First-principles data

Formula	Space group	System	Method	Result	measured
Li₄Ba₂Ca₂Sb₃As	Cm, no. 8	-	MACE-MPA-0 (machine-learned potential)	K0 36 GPa	-
Sr₃CaAu₂Sb₂	P4̄m2, no. 115	-	hybrid DFT (HSE06)	maximum phonon frequency at Γ (simulation cell) 175.9 1/cm; Sr₂AuSb–Ca₂AuSb mixing energy (Fm3̄m endmembers as reference) 8.036 meV atom⁻¹	-
α-lithium oxide	-	uniaxially strained by +2.4% along [110]	DFT (r2SCAN)	mean atomic volume 8.1 Å^3/atom	unstrained Li2O (Fm-3m): volume 8.23 Å³/atom (diffraction)
ZrNbRu₂	P4/mmm, no. 123	-	DFT-LDA	computed bandgap 0.00 eV	-